| compound | space group | system | functional | volume [Å^3/atom] | measured |
|---|---|---|---|---|---|
| Y₂IrO₅ | #12 | - | r²SCAN | 13.3 | - |
| MoSbS₄ | #143 | - | r2SCAN+rVV10 | 21.7 | - |
| MnAl12 | Im-3 | - | r²SCAN | 15.9 | - |
| ordered In₀.₅Ga₀.₅O | #139 | - | r²SCAN | 13.7 | - |
| BaZrNbSe₅ | #174 | - | r²SCAN | 29.3 | - |
| AuSbF₂ | #12 | - | r2SCAN+rVV10 | 18.5 | - |
| Cr3Ni3Pd | P4/mmm | - | r²SCAN | 12.3 | - |
| U₃Si | #12 | - | r²SCAN | 19.1 | U3Si (Pm-3m): volume = 20.52 Å³/atom (diffraction) |
| In₂TaO₅ | #71 | - | r²SCAN | 14.9 | - |
| CrMnAsF | #137 | - | r2SCAN+rVV10 | 15.0 | - |
| ordered Sc₀.₂Ga₀.₈N | #156 | NM calculation | r²SCAN | 11.5 | - |
| LaTi₃O₆ | #12 | - | r2SCAN+U | 13.6 | - |
| Y₄InN₅ | #87 | - | r²SCAN | 14.3 | - |
| Mn2Co4SiAs | I41/amd | - | r²SCAN | 11.3 | - |
| HfTiWAu | #129 | - | r²SCAN | 17.6 | - |
| γ′-Ni₄N | - | - | r²SCAN | 10.1 | - |
| Au₂IrO₃ | #12 | - | r²SCAN | 14.1 | - |
| Mn₂CoIrSi₂ | #31 | - | r²SCAN | 13.2 | - |
| In₂Si | #12 | NM calculation | r²SCAN | 24.9 | - |
| CrNbRuSe₆ | #7 | - | r2SCAN+rVV10 | 20.5 | - |
| SnWO₅ | #129 | - | r2SCAN+rVV10 | 13.6 | - |
| SrCu(SO₃)₂ | #15 | - | r²SCAN | 13.5 | - |
| Sb₂F₅ | #15 | - | r2SCAN+rVV10 | 16.5 | - |
| PtAlO2 | R-3m | - | r²SCAN | 10.4 | - |